Compound, Space group, Case, Theory, Remark, Result, observed
CaFeOS, "P21, no. 4", (100) plane strained biaxially by +2.4%, HISS, -, "largest spin moment on one atom 3.392 μB; energy relative to the unstrained cell 9.144 meV/atom; mean in-plane stress, positive in tension 3.353 GPa", -
CoGa2Se4 (cobalt gallium selenide), "I-42m, no. 121", (001) plane strained biaxially by -0.75%, TASK, -, largest spin moment on one atom 2.491 μB, -
nickel(II) orthosilicate, "Fd-3m, no. 227", (110) plane strained biaxially by -1.6%, optB88-vdW, -, largest spin moment on one atom 1.560 μB, "unstrained Ni2SiO4 (Pnma): ordered moment = 2.03 μB (for Ni, 2 K, neutron powder diffraction)"
MoVS2Se2, "P3m1, no. 156", at 2 GPa, HSE12s, -, largest spin moment on one atom 1.187 μB, -
Fr2MoAgI6 (francium molybdenum silver iodide), "Fm-3m, no. 225", -, r2SCAN, -, largest spin moment on one atom 2.572 μB, -
CaVO2, R-3m, -, MS-B86bl, not the ground state, largest spin moment on one atom 2.585 μB, -
MoInO4 (molybdenum indium oxide), "Cmmm, no. 65", -, PBEsol, "doubtful: differences from other cells or methods may come from unequal k-meshes, smearings or other settings", largest spin moment on one atom 0.591 μB, -
BaSrCrTaO6, F-43m, at 4 GPa, mBJ, not the ground state, largest spin moment on one atom 2.694 μB, -
Ba2RuAlO6 (barium ruthenium aluminum oxide), "Fm-3m, no. 225", [110]–[001] shear strain: +1.5%, HSE12, not the ground state, largest spin moment on one atom 1.815 μB; energy relative to the unstrained cell 1.205 meV/atom; shear stress 2.129 GPa, -
FrFeF6, R-3m, on the lattice of FrRuF6, HSE03, -, largest spin moment on one atom 2.629 μB, -
MnHgCl2 (manganese mercury chloride), "C2/m, no. 12", -, r2SCAN, -, largest spin moment on one atom 4.556 μB, -
BaMnWO6, P312, +1% uniaxial strain along [11-20], HSE06, -, "largest spin moment on one atom 2.770 μB; energy relative to the unstrained cell 0.682 meV/atom; uniaxial stress, positive in tension 1.535 GPa", -